Simulation summary

MgAl2O4 (Cmcm) was studied in SevenNet-l3i5+D3(BJ) (machine-learned potential), where its volume equals 8.6 Å3/atom. As measured, MgAl2O4 (Fd-3m) has a volume of 9.45 Å³/atom (diffraction).
CdZrO3 (cadmium zirconate) (Pnma, No. 62) (at 10 GPa) was studied in DFT-PBEsol, where its volume equals 11.9 Å3/atom.
Within DFT-PBEsol, CaIn2Te4 (I422) is found to have a volume of 32.5 Å3/atom.
Within HSE12s+SOC, ScNb3C2P2 (P3m1, No. 156) is found to have a volume of 13.7 Å3/atom.
Pt2Si3 (P-3m1, No. 164) was studied in PET-OMAD-S (machine-learned potential), where its volume equals 15.8 Å3/atom.
cubic TiS2 (Fd-3m) (-1.6% uniaxial strain along [001]) was studied in DFT-r2SCAN, where its volume equals 19.5 Å3/atom. Measurements on unstrained TiS2 (C2/m) find a volume of 39.12 Å³/atom (diffraction).
Within rVV10, C22H15Cl2O6P (P1) is found to have a volume of 11.2 Å3/atom. Measurements on it find a volume of 11.67 Å³/atom (293 K, diffraction).
Y5O7 (C2/m, No. 12) (+3% uniaxial strain along [010]) was studied in DFT-HSE06, where its volume equals 13.8 Å3/atom.
h-zirconium ruthenium phosphide was studied in AM05, where its volume equals 14.8 Å3/atom.
Within DFT-HSE06, Ga2Al5P7 (R3m, No. 160) (-2% uniaxial strain along [11-20]) is found to have a volume of 20.2 Å3/atom.
Within TM, CsAlAsH (P3m1, No. 156) (+1.6% biaxial strain in the (0001) plane) is found to have a volume of 24.5 Å3/atom.
Sc5PSe4 (I4/m) was studied in DFT-PBEsol, where its volume equals 19.4 Å3/atom.
SnGe (P63mc) was studied in MACE-MPA-0 (machine-learned potential), where its volume equals 28.6 Å3/atom.
Within DFT-PBEsol, La4AsSe7 (P-4m2, No. 115) is found to have a volume of 24.6 Å3/atom.
Fe5Pt2 (C2/m, No. 12) was studied in EAM (force field), where its volume equals 11.6 Å3/atom.
In3Al2B3P8 (P222, No. 16) (-1% biaxial strain in the (010) plane) was studied in DFT-r2SCAN, where its volume equals 18.3 Å3/atom.
Within DFT-PBEsol, K2VCl3F (Immm, No. 71) (spins alternating (001) planes) is found to have a volume of 22.5 Å3/atom.
Within DFT-HSE06, MnGa2Al6 (P-62m) is found to have a volume of 15.5 Å3/atom.
Within DFT-PBEsol, FeCoAl4O8 (F-43m, No. 216) (remark: not the ground state) is found to have a volume of 9.5 Å3/atom.
CdFeRh4Al2 (P4/mmm) was studied in MACE-MPA-0 (machine-learned potential), where its volume equals 14.4 Å3/atom.
MgHfNi4 (F-43m, No. 216) (-1.2% biaxial strain in the (001) plane) was studied in OFR2, where its volume equals 12.7 Å3/atom.
Within r²SCAN+D3(BJ), ordered BCl0.5Br2.5 (Pm, No. 6) (at 2 GPa) is found to have a volume of 25.4 Å3/atom.
ordered CaMgSi0.75Ge0.25 (I4mm, No. 107) (+1% biaxial strain in the (001) plane) was studied in PET-MAD-S 1.6 (machine-learned potential), where its volume equals 23.7 Å3/atom.
Within r²SCAN+D3(BJ)-ATM, C34H28N4 (C2/m) (at 3 GPa) is found to have a volume of 8.3 Å3/atom. In experiments on C34H28N4 (C2/m) at ambient pressure, the volume is 10.25 Å³/atom (296 K, diffraction).